DFT results

Formula  Symmetry  Case  observed  Method  Result
La3Zn2Ge  P4/mmm  -  -  PBEsol  bulk modulus 55 GPa
B1 indium phosphide  -  (110) biaxial strain, ε = -1%  unstrained InP (F-43m): volume 25.03 Å³/atom (diffraction)  LDA  volume 19.6 Å³/atom